Calculated properties

| crystal | symmetry | case | theory | calculated smallest direct gap [eV] | experiment |
|---|---|---|---|---|---|
| YSc2Al2N5 | R3m | - | HSEsol | 2.317 | - |
| GaInLi₂Te₄ | I-42m, #121 | - | HSE | 1.579 | - |
| PtHf₃S₈ | P-3m1, #164 | - | M06-SX | 2.502 | - |
| CrAgLiO₄ | I-4, #82 | - | HSE | 3.271 | - |
| Al₃In₂Sc₂N₇ | Cm, #8 | uniaxial strain ∥ [010]: -2.4% | HSE | 3.505 | - |
| Mg₂SrAs₂O₈ | P-3, #147 | - | GGA-PBEsol | 3.624 | - |
| orthorhombic BaSi₂ | - | (010) in-plane biaxial strain of +0.75% | B1WC | 1.682 | BaSi2 (Pnma): smallest direct gap 1.39 eV (film, 500 nm, 295 K, direct absorption edge from photocurrent spectrum) |
| C₁₆H₈O₃ | P2₁2₁2₁, #19 | - | PBE0-1/3 | 5.050 | - |